Calculated properties

PBEsol run on TiSi2N4 (I-42d) (remark: doubtful: it includes the strain energy of another functional's geometry) finished: ΔEf = -1.19 eV atom⁻¹
PBEsol run on Ti2Pt2GeSi (R3m) finished: average electron effective mass = 0.54 m_0
PET-OMAD-S (machine-learned potential) run on ordered GaP0.5Sb0.5 (P-4m2), +1% isotropic strain within the (001) plane (remark: without LO-TO splitting) finished: maximum zone-center phonon frequency (no LO-TO splitting) = 315 1/cm
PBEsol run on RbKCu2O4 (Amm2), +1.6% isotropic strain within the (001) plane finished: maximum first-shell bond length around rubidium = 2.908 Å, (001) out-of-plane strain = -1.160 %
rSCAN run on VNiAg (Imm2) (remark: doubtful: it includes the strain energy of another functional's geometry) finished: ΔEf = 0.21 eV atom⁻¹
PBEsol run on Na2TaNbO6 (R3) finished: bulk elastic modulus = 128 GPa
PBE run on orthorhombic perovskite yttrium scandate, +1.5% isotropic strain within the (001) plane (remark: doubtful) finished: average electron effective mass = 1.86 m_0
PBE+D3(BJ) run on Hf2TiS6 (P-3m1), +0.8% isotropic strain within the (0001) plane (remark: doubtful: the gap is so narrow that the bands may be inverted) finished: average electron effective mass = 0.93 m_0
GFN1-xTB (tight binding) run on ordered Sn0.3Ge0.4Si0.3 (Cm), +1% isotropic strain within the (11-20) plane finished: atomic volume = 25.9 Å³ per atom
PET-OMat-S (machine-learned potential) run on Hf2Zr2C3N (R-3m), -1.2% biaxial strain in the (0001) plane finished: atomic volume = 12.4 Å³ per atom
PBEsol run on chromium ditelluride (Pa-3), NM calculation finished: energy referenced to the state obtained from a ferromagnetic (FM) initial guess = 707.4 meV per Cr atom
PBEsol run on FeNiTe2 (P-3m1), -4.5% biaxial strain in the (10-10) plane finished: theoretical band gap Eg = 0.00 eV
r2SCAN run on Mn2Co2N (P4/mmm), -1% biaxial strain in the (110) plane finished: magnetization M = 1.89 Bohr magnetons per atom
LDA run on C14 ZrMn2 (P63/mmc) finished: atomic volume = 13.4 Å³ per atom
PBE run on Pb2GaVO6 (P4/mmm), at 8 GPa finished: atomic volume = 11.5 Å³ per atom
MACE-MPA-0 (machine-learned potential) run on ordered Ta0.5Nb0.5Al3 (Cmmm), -2.25% isotropic strain within the (010) plane finished: atomic volume = 14.8 Å³ per atom
rev-vdW-DF2 run on AsF5 (I4/m) (remark: doubtful) finished: atomic volume = 13.4 Å³ per atom; vs expt.: AsF5 (P63/mmc): volume = 15.42 Å³/atom (diffraction)
PBE run on CoNiSi4 (R-3m), -1.6% biaxial strain in the (11-20) plane finished: c-axis lattice parameter = 36.80 Å, ρ_calc = 4.994 g/cm³, mean nearest-neighbour distance = 2.276 Å, shortest Si–X distance (X in the first shell) = 2.241 Å, maximum first-shell bond length around silicon = 2.688 Å, (11-20) out-of-plane strain = 1.196 %
PBEsol run on Ge2SbAlS5, sheet (remark: doubtful) finished: electron affinity = 4.22 eV
r2SCAN run on Ga2NAs (P-4m2) finished: atomic volume = 16.6 Å³ per atom
PW91 run on tantalum phosphide (P-6m2) finished: atomic volume = 16.0 Å³ per atom
PBEsol run on YAl7N8 (P4/mmm), P = 1.5 GPa finished: unit-cell parameter a = 3.008 Å, c-axis lattice parameter = 16.40 Å, ρ_calc = 4.362 g/cm³, mean nearest-neighbour distance = 1.979 Å, shortest Al–X distance (X in the first shell) = 1.951 Å, maximum first-shell bond length around aluminum = 2.315 Å
PET-MAD-S 1.6 (machine-learned potential) run on cubic Hf3N4 (I-43d), -2% biaxial strain in the (111) plane finished: atomic volume = 10.6 Å³ per atom; vs expt.: unstrained Hf3N4 (I-43d): volume = 10.75 Å³/atom (diffraction)
PET-MAD-S 1.6+D3(BJ) (machine-learned potential) run on GeSSe (P3m1) (remark: without LO-TO splitting) finished: maximum zone-center phonon frequency (no LO-TO splitting) = 364 1/cm
PBE run on ordered Hf0.5Ti0.5O2 (I41md) finished: hole effective mass mh* harmonically averaged over directions = 2.368 m_0
PBEsol run on Co2HfGa2 (I4/mmm), [001] axis strained uniaxially by -1% finished: atomic volume = 14.1 Å³ per atom
PBEsol run on shandite Ni3Sn2S2, P = 20 GPa finished: (V − V0)/V0 = -13.90 %
HSE06@PBE run on ordered Ga0.75Al0.25N (P3m1) finished: theoretical minimum direct band gap = 3.402 eV; vs expt.: Ga0.75Al0.25N (alloy, P63mc): band gap = 3.95 eV (film, 106 nm, 300 K, spectroscopic ellipsometry)
MACE-MPA-0 (machine-learned potential) run on titanium mononitride (Fm-3m), using the HfN cell parameters (remark: without LO-TO splitting) finished: maximum zone-center phonon frequency (no LO-TO splitting) = 247 1/cm
PBE run on Sc2O3 (R-3c), at 10 GPa finished: theoretical minimum direct band gap = 4.389 eV; vs expt.: Sc2O3 (cubic, Ia-3) at ambient pressure: band gap = 6.0 eV
MACE-MPA-0 (machine-learned potential) run on Ta2Ru2RhCo3 (C2/m) finished: ΔEf = -0.23 eV atom⁻¹
PBEsol run on rock-salt niobium(IV) carbide (Fm-3m) finished: atomic volume = 11.0 Å³ per atom; vs expt.: volume = 11.16 Å³/atom (diffraction)